When the (11-20) surface of wurtzite AlAs (P63mc) (8.0 Å film) is calculated with PBE0@PBE, the calculated direct gap Eg,dir is 2.991 eV. As measured, bulk AlAs (zinc blende, F-43m) has a smallest direct gap of 2.9 eV (photoresponse of surface barrier contact).
When a wurtzite gallium phosphide(10-10) slab (16.6 Å film) is calculated with PBE+D3, the calculated direct gap Eg,dir is 1.551 eV. When GaP (wurtzite, P63mc) is measured, the band gap is 2.13 eV (nanostructure, 4 K).
When PtS2Se2Zr (Pm) is calculated with HSE06@PBE, the calculated direct gap Eg,dir is 1.361 eV.
We ran HSEsol on a Pb4S4SeSn(100) slab (I4mm) (8.5 Å film) and found that its calculated direct gap Eg,dir is 1.758 eV.
When a two-dimensional (2D) nanosheet of 3R-molybdenum diselenide (2 layers) is calculated with PBE+D2, the calculated direct gap Eg,dir is 1.448 eV. In experiments on bulk MoSe2 (P63/mmc), the smallest direct gap is 1.55 eV (single crystal, 300 K, A exciton transition energy, exciton binding not added, piezoreflectance).
We ran PBE0@PBE on the (110) surface of zinc-blende CdS (F-43m) (10.4 Å film) and found that its calculated direct gap Eg,dir is 3.223 eV. In the lab, bulk CdS (sphalerite, F-43m) shows a band gap of 2.42 eV (298 K).
We ran HSE06@PBE on the (100) surface of AlTaO4 (I-4m2) (5.7 Å film) and found that its calculated direct gap Eg,dir is 3.905 eV.
When the (11-20) surface of In3GaN3As (P3m1) (7.1 Å film) is calculated with HSE, the calculated direct gap Eg,dir is 0.474 eV.
We ran HSE06@PBE on the (11-20) surface of ilmenite-type LiTaO3 (R-3) (7.9 Å film) and found that its calculated direct gap Eg,dir is 6.002 eV. Experimentally, bulk LiTaO3 (R3c) has a smallest direct gap of 4.9 eV (298 K).
When an AsGa2InP2(010) slab (Cm) (8.0 Å film) is calculated with HSE06@PBE, the calculated direct gap Eg,dir is 2.023 eV.
We ran HSE06@PBE on a two-dimensional (2D) nanosheet of BiSSbTe2 (R3m) (2 layers) and found that its calculated direct gap Eg,dir is 0.862 eV.
We ran DFT-LDA on a cubic aluminum nitride(110) slab (F-43m) (12.4 Å film) and found that its calculated direct gap Eg,dir is 2.860 eV. As measured, AlN (F-43m) has a smallest direct gap of 5.93 eV (film, spectroscopic ellipsometry).
When the (11-20) surface of CdHgSSe (R3m) (4.2 Å film) is calculated with HSEsol, the calculated direct gap Eg,dir is 2.455 eV.
When a two-dimensional (2D) nanosheet of Janus SSeSn (3 layers) is calculated with PBEsol+D3, the calculated direct gap Eg,dir is 1.117 eV.
We ran PBE+D3(BJ) on a two-dimensional (2D) nanosheet of SSb2SeTe (R3m) (1 layer) and found that its calculated direct gap Eg,dir is 1.110 eV.
We ran PBEsol+D3(BJ) on a two-dimensional (2D) nanosheet of ordered In0.5Ga0.5Se (P-3m1) (4 layers) and found that its calculated direct gap Eg,dir is 0.688 eV.